Compound & Symmetry & Method & Bulk modulus B [GPa] & measured \\
\hline
Cu3Au-type MnNi$_{3}$ & - & DFT-PBEsol & 202 & - \\
scandium titanium silicide (ScTiSi) & P4/nmm & PET-OMat-S (machine-learned potential) & 97 & - \\
indium gallium antimonide (InGa$_{2}$Sb$_{3}$) & Cmc2$_{1}$ & DFT-PBEsol & 48 & - \\
La4YSn3 & I4/mcm & MACE-MPA-0 (machine-learned potential) & 44 & - \\
Rb2AsOF5 & I4mm & SevenNet-0 (machine-learned potential) & 15 & - \\
Mn-Fe compound Mn$_{2}$Fe & C2/m & DFT-PBEsol & 318 & - \\
barium platinum arsenide (Ba$_{2}$PtAs$_{2}$) & C2/m & DFT-PBEsol & 52 & - \\
P2 Si1 Zn1 & C2 & DFT-PBEsol & 93 & P2 Si1 Zn1 (I-42d): bulk modulus = 97.5 GPa (powder) \\